Computed values

ErAl2 [P6/mmm] was studied in r²SCAN, where its magnetization M equals 0.9 μB per atom. As measured, ErAl2 (MgCu2 type (C15), Fd-3m) has a saturation moment per atom of 2.37 μB (0 K).

Within rev-vdW-DF2, S [Cmcm] is found to have a min. optical phonon freq. at Γ (imag. as negative) of 63.32 cm⁻¹.

Within r2SCAN+D3(BJ), strontium indium selenide (SrIn₂Se₄) [I422] is found to have a harmonic mean of the directional hole effective masses of 0.726 m0.

Within SCAN, the Ti-Al compound Ti₄Al₃ [P6/mmm] is found to have a DOS near EF (about ±0.2 eV) of 0.538 states/eV per atom.

ordered Hf₀.₂₅Zr₀.₇₅O₂ [C222] was studied in r²SCAN, where its E_form equals -3.7 eV/atom.

D022-TiGa₃ was studied in GGA-PBEsol (remark: without LO-TO splitting), where its highest phonon wavenumber at q = 0 (without LO–TO splitting) equals 276 cm⁻¹.

manganese indium gallium carbide (Mn₆InGaC₂) [Fm3̄m] (+2% uniaxial deformation along [001]) was studied in SCAN+rVV10, where its theoretical band gap equals 0.0 eV.

rubidium gold copper selenide (Rb₂AuCuSe₂) [C2/m] was studied in HSE, where its theoretical minimum direct band gap equals 2.427 eV.

Within r²SCAN, Pd2AgZn [Fm-3m] (at 12 GPa) (remark: without LO-TO splitting) is found to have a highest phonon wavenumber at q = 0 (without LO–TO splitting) of 227 cm⁻¹.

Within r²SCAN, Ti₃MoSi₂Ge₂ [Pmm2] is found to have a DOS near EF (about ±0.2 eV) of 0.483 states/eV per atom.

calcium bismuth oxide (CaBiO₃) [R3] was studied in SevenNet-0 (machine-learned potential), where its volume per atom equals 15 A^3/atom.

ordered In₀.₃₇₅Ga₀.₆₂₅Sb [P3m1] was studied in r²SCAN (remark: without LO-TO splitting), where its highest phonon wavenumber at q = 0 (without LO–TO splitting) equals 214 cm⁻¹.

rock-salt InSe (+1% uniaxial deformation along [001]) was studied in GGA-PBEsol, where its DOS near EF (about ±0.2 eV) equals 0.477 states/eV per atom, its average vF equals 8.825 10⁵ m/s, its E_strained − E_unstrained equals 0.503 meV per atom and its uniaxial stress (tension positive) equals 0.599 GPa.

the Ti-Ta-Cu compound TiTaCu [P4/nmm] was studied in SCAN, where its DOS near EF (about ±0.2 eV) equals 0.895 states/eV per atom.

wolframite-type MgWO₄ [P2/c] ((001) plane strained biaxially by +2%) was studied in SCAN+rVV10, where its E_strained − E_unstrained equals 6.755 meV per atom and its direction-averaged in-plane stress σip (positive for tension) equals 5.081 GPa.

Within BEEF-vdW, L12 CrPt₃ ((001) plane strained biaxially by +1.5%) is found to have a min. optical phonon freq. at Γ (imag. as negative) of 104.2 cm⁻¹.

the Zn-Al compound Zn₂Al [Cmmm] was studied in HSE, where its theoretical band gap equals 0.0 eV.

Within LDA, CsScO2 [P63/mmc] is found to have a CBM effective mass of 0.41 m0.

Within LDA, hafnium zirconium titanium telluride (HfZrTiTe₆) [P312] is found to have an E_form of -0.8 eV/atom.

Within MACE-MPA-0 (machine-learned potential), epsilon-Au₃In ((001) plane strained biaxially by +1.5%) (remark: without LO-TO splitting) is found to have a highest phonon wavenumber at q = 0 (without LO–TO splitting) of 126 cm⁻¹.

ordered Mo₀.₂₅W₀.₇₅Se₃ [R3̄] was studied in GGA-PBEsol, where its volume per atom equals 22 A^3/atom.

Y₂S₂Te [P3̄m1] was studied in MACE-MPA-0 (machine-learned potential) (remark: without LO-TO splitting), where its highest phonon wavenumber at q = 0 (without LO–TO splitting) equals 262 cm⁻¹.

the Ti-Nb-Al compound Ti₂NbAl₃ [P6̄m2] was studied in r²SCAN, where its theoretical band gap equals 0.0 eV.

Nb2Al [P63/mmc] was studied in MS0, where its theoretical band gap equals 0.0 eV. Experiment gives Nb2Al (P42/mnm) a band gap of 0 eV (a metal, no gap).

strontium calcium oxide (SrCa₅O₆) [C2/m] was studied in HISS, where its theoretical band gap equals 6.0 eV.

Within LDA, CaZnOS [P6₃mc] (-0.75% uniaxial deformation along [112̄0]) is found to have an E_strained − E_unstrained of 0.316 meV per atom and a uniaxial stress (tension positive) of -0.829 GPa.

Within mBEEF, L10 TiIr is found to have a volume per atom of 15 A^3/atom. As measured, it has a volume of 15.21 Å³/atom (diffraction).

γ-TaNO ((001) plane strained biaxially by -2.4%) was studied in GGA-PBEsol, where its theoretical band gap equals 2.2 eV. Experiment gives unstrained TaNO (C2/m) a band gap of 2.03 eV (powder, optical).

Within HSE, the Ni-Pd-Ag compound Ni₅Pd₃Ag₂ [C2] (remark: doubtful: the cell isn't fully relaxed) is found to have a DOS near EF (about ±0.4 eV) of 0.279 states/eV per atom, a spin polarization near the Fermi level of -13.77 % and a maximum spin magnetic moment on a single atom of 1.028 μB.

AgSbSe₂S [Cmc2₁] was studied in r²SCAN, where its highest Γ-point phonon frequency of the simulation cell equals 366.8 cm⁻¹.

LaScRu [P4/nmm] was studied in rSCAN, where its DOS near EF (about ±0.2 eV) equals 0.709 states/eV per atom.

Within PET-OMat-S (machine-learned potential), the Fe-Pt-Ni compound FePt₂Ni [P4/mmm] ((001) plane strained biaxially by -0.5%) is found to have an E_strained − E_unstrained of 0.530 meV per atom and a direction-averaged in-plane stress σip (positive for tension) of -1.195 GPa.